Computed values

| Compound | Symmetry | System | experimental value | Theory | Remark | Result |
|---|---|---|---|---|---|---|
| PdS | P42/mmc | - | PdS (P42/m): volume = 17.08 Å³/atom (diffraction) | MACE-MPA-0 (machine-learned potential) | - | volume 19.3 Å³ per atom |
| Mg4CdO5 | R-3m | - | - | HSE06@PBE | - | calculated band gap 3.77 eV |
| CdCl2 | R-3m, No. 166 | - | band gap = 6.4 eV (single crystal, near-normal-incidence reflectance) | r2SCAN+D3(BJ) | - | calculated band gap 4.04 eV |
| CuPt-ordered AlGaAs2 | R3m | (11-20) surface, 6.0 Å film | - | GGA-PBEsol | - | mean distance to the nearest neighbour 2.453 Å; distance between the film's outermost nuclei 4.504 Å; shortest distance between two atoms 2.439 Å |
| WTi3CN | Imm2, No. 44 | molybdenum incorporated on the tungsten sublattice (Mo_W), with 20% molybdenum | - | GGA-PBE | - | density of states within about 0.4 eV of the Fermi level 0.518 states/eV per atom |
| Sn3Si2GeO12 | P2, No. 3 | - | - | GGA-PBE | - | formation energy -1.84 eV per atom |
| CuAl | P4/mmm, No. 123 | (110) surface plane, 9.8 Å thick film | - | PET-OMAD-S (machine-learned potential) | - | surface energy 1.27 J/m² |
| α-cristobalite SiO2 | - | neutral oxygen vacancy (V_O), calculated in a cell of 24 atoms | - | GGA-PBE | doubtful | largest shift of a host atom 0.923 Å |
| CuInSnO4 | Imma | - | - | SevenNet-0 (machine-learned potential) | - | volume 13.3 Å³ per atom |
| Fe3Re | P6_3/mmc, No. 194 | (0001) surface plane, 6.1 Å thick film | - | GGA-PBEsol | doubtful: it includes the strain energy of another functional's geometry | surface energy 3.59 J/m² |
| Zr2GeSiO8 | Imm2, No. 44 | - | - | r²SCAN | - | calculated band gap 3.04 eV |
| B3 AlAs | - | carbon incorporated on the arsenic sublattice (C_As), 1 of 16 replaced | - | r²SCAN | - | lattice constant a 5.600 Å; mean distance from the doped site to its 4 nearest neighbours 1.999 Å; change in volume per atom -4.002 % |
| VGaC2 | R3m, No. 160 | neutral gallium-on-vanadium antisite defect (Ga_V), calculated in a cell of 28 atoms | - | GGA-PBEsol | doubtful | net spin moment of the cell 0.158 μB; largest spin moment on one atom 0.026 μB |
| BiSc3Se2TeS3 | - | sheet | - | PBEsol0 | doubtful: it includes the strain energy of another functional's geometry | energy of mixing from BiSc3Se2Te4 and BiSc3Se2S4 as such sheets -5.583 meV/atom |
| wurtzite GaN | P63mc | - | band gap = 3.42 eV (wurtzite) | PBE0@PBE | - | calculated smallest direct gap 3.596 eV |
| PbSe | - | (001) slab, slab thickness of about 9 Å | - | GGA-PBEsol | - | ionization energy 4.58 eV |
| beta-Si3N4 | - | (0001) surface plane, 7.3 Å thick film | - | PBE0@PBE | - | ionization energy 7.06 eV |
| Ga3In4P6As | Cm, No. 8 | neutral phosphorus vacancy (V_P) (site 2 of 6), pure-element reservoirs, 28-atom supercell | - | PET-OMAD-S (machine-learned potential) | - | formation energy 2.46 eV |
| InLi3 | Fm-3m, No. 225 | silver incorporated on the lithium sublattice (Ag_Li) (next to 8 Li), 1 of 24 replaced | - | GGA-PBEsol | - | density of states within about 0.4 eV of the Fermi level 0.382 states/eV per atom |
| TiNbO4 | Cmmm | (100) surface, 16.6 Å film | - | r²SCAN | - | surface energy 0.92 J/m² |
| Sn6Ge8SiC5 | Pm | - | - | GGA-PBEsol | - | density 5.764 g/cm³; mean distance to the nearest neighbour 2.218 Å; lattice constant a 6.690 Å; lattice constant b 3.761 Å; lattice constant c 15.98 Å; β of the conventional cell 98.08 ° |
| Al6AgAuHf4 | C2/m, No. 12 | neutral aluminum vacancy (V_Al) (next to 2 Ag and 4 Al), pure-element reservoirs, 36-atom supercell | - | GGA-PBE | doubtful: it includes the strain energy of another functional's geometry | formation energy 2.25 eV |
| Cd4TeSe2S | P-42m, No. 111 | - | - | GGA-PBEsol | - | calculated band gap 0.43 eV |
| hexagonal diamond Si | P6_3/mmc, No. 194 | (11-20) surface plane, H-terminated 5.7 Å slab | bulk Si (4-layer polytype, P63/mmc): band gap = 1.2 eV (optical transmission) | GLLB-SC | - | calculated band gap 3.58 eV |
| Al3In | R-3m | Ga substituting for In, under -1.5% of biaxial strain in the (111) plane, 1 in 9 | - | r2SCAN+rVV10 | - | density of states within about 0.4 eV of the Fermi level 0.383 states/eV per atom |
| PtNiSi2 | Pmn21 | (100) surface, 3.5 Å film | - | GGA-PBE | - | surface energy 1.61 J/m² |
| CrNbC2 | - | (11-20) film, about 7 Å thick (on the ordered crystal's own axes), with Al for the outermost Cr | - | GGA-PBE | doubtful | mean distance to the nearest neighbour 2.025 Å; height between the outermost atoms 6.053 Å; distance from a replaced site to the nearest atom of the rest of the film 1.977 Å |
| MoWSe4 | P-6m2, No. 187 | antimony incorporated on the tungsten sublattice (Sb_W), 1 of 4 replaced | - | GGA-PBE | - | net spin moment of the cell 1 μB; largest spin moment on one atom 0.187 μB |
| Sn3S5Se | Cm, No. 8 | freestanding sheet, 2-layer slab | - | HSE06@PBE | - | calculated band gap 1.78 eV |
| Sc2GaIn3N6 | C2/m | - | - | PET-OMAD-S+D3(BJ) (machine-learned potential) | - | formation energy -0.72 eV per atom |
| Tl3ClBr2 | P-6m2, No. 187 | neutral chlorine vacancy (V_Cl), -2.4% biaxial epitaxial strain on (0001) (ordered-phase indexing), 24-atom simulation cell | - | GGA-PBEsol | doubtful: the moment doesn't fit the electron count, so bands are partly filled on this k-mesh | calculated widest gap near the Fermi level 1.769 eV; calculated gap between filled and empty levels 0.000 eV |
| Ga2PAs | P3m1, No. 156 | - | GaP0.5As0.5 (alloy, F-43m): band gap = 2.05 eV | GGA-PBEsol | - | calculated band gap 0.82 eV |